DFT results

| Formula | Symmetry | Case | experimental value | Theory | Remark | Result |
|---|---|---|---|---|---|---|
| O$_4$TaTi | I-4m2 | - | - | PBE | - | lattice parameter along the a axis 3.933 Å; c lattice constant 9.862 Å; ρ$_{calc}$ 6.374 g/cm^3; nearest-neighbor distance averaged over all atoms 2.008 Å; shortest interatomic distance 2.002 Å |
| AsCs$_2$PZr | Immm | - | - | LDA | doubtful: it includes the strain energy of another functional's geometry | formation energy from the elements -0.26 eV/atom |
| B27 iron monoboride | - | (001) facet, thickness t = 7.9 Å | - | PET-OMat-S (machine-learned potential) | - | E$_{surf}$ 2.84 J/m² |
| PtS$_3$TeW | P3m1 | Fe$_\text{W}$ defect, substituted fraction x = 1/4 | - | rev-vdW-DF2 | - | DOS near E$_F$ (about ±0.4 eV) 0.600 states/eV per atom; degree of spin polarisation around E$_F$ 8.42 %; net spin magnetic moment per cell 1.571 μB; largest atomic spin magnetic moment 1.660 μB |
| BrGePPb | Pmn2$_1$ | sheet, 2 ML | - | HSE06 | - | calculated band gap 1.06 eV |
| HfS$_4$Ti | Pc | (010) facet, thickness t = 11.9 Å | - | PBE | - | ionization potential (IP) 5.92 eV |
| orthorhombic silver sulfate | Fddd | (010) facet, thickness t = 11.3 Å | bulk Ag2SO4 (orthorhombic, Fddd): band gap = 3.86 eV (powder, 300 K, UV-vis-NIR diffuse reflectance) | HSE06@PBE | - | calculated band gap 3.02 eV |
| WSTe | R3m | sheet, 2 layers | - | r2SCAN+D3(BJ) | doubtful: the gap is so narrow that the bands may be crossed or inverted | calculated smallest direct gap 0.394 eV |
| LaLuZr2O7 | Imma | - | - | PBE | doubtful | reciprocal of the direction-averaged inverse hole effective mass 1.411 m0 |
| GeMg$_2$N$_4$Sn | Pc | - | - | PBE | - | reciprocal of the direction-averaged inverse hole effective mass 0.514 m0 |
| SeTeW | P6$_3$mc | - | - | rVV10 | - | lattice parameter along the a axis 3.472 Å; c lattice constant 13.70 Å; ρ$_{calc}$ 9.067 g/cm^3; nearest-neighbor distance averaged over all atoms 2.646 Å; average spacing between adjacent layers 6.847 Å |
| CuO$_4$Sn$_3$ | P4mm | Li$_\text{Cu}$ defect, substituted fraction x = 1/4 | - | rev-vdW-DF2 | - | substitution energy E$_{sub}$ -2.48 eV |